| crystal | space group | method | volume [Å³/atom] | measured |
|---|---|---|---|---|
| MoN | No. 63 | PBEsol | 10 | MoN (P63mc): volume 10.01 Å³/atom (diffraction) |
| AlInCu$_{2}$Te$_{4}$ | No. 82 | HSE06 | 29 | - |
| HgCdO$_{2}$ | No. 59 | r²SCAN+D3(BJ) | 14 | HgCdO2 (C2/m): volume 15.04 Å³/atom (diffraction) |
| Sc2Se3 | P21/m | PET-OMAD-S (machine-learned potential) | 24 | - |
| Hf$_{3}$B$_{2}$ | No. 127 | mBEEF | 14 | - |
| Co$_{4}$FeSb$_{4}$ | No. 87 | SevenNet-l3i5 (machine-learned potential) | 17 | - |
| Ga$_{2}$ZnRh$_{4}$Li | No. 123 | PBEsol | 13 | - |
| InSb$_{3}$S$_{6}$ | No. 36 | HSE06+D3 | 27 | - |
| In$_{2}$Rb$_{2}$PoTe | No. 2 | r2SCAN | 41 | - |
| Sc4Ni4GaSi3 | P2/m | r2SCAN | 14 | - |
| ZnSrO$_{2}$ | No. 166 | HSE06 | 19 | ZnSrO2 (Pnma): volume 13.90 Å³/atom (diffraction) |
| MoZrSi | No. 62 | PET-OMat-S (machine-learned potential) | 17 | - |
| Ti5Ni7 | P-3m1 | r2SCAN | 13 | - |
| CrWNb$_{2}$C$_{2}$ | No. 99 | PET-OMat-S (machine-learned potential) | 12 | - |
| LaNaRb$_{2}$F$_{6}$ | No. 87 | PBEsol | 19 | - |
| InIrO$_{4}$ | No. 14 | CHGNet 0.3.0 (machine-learned potential) | 12 | - |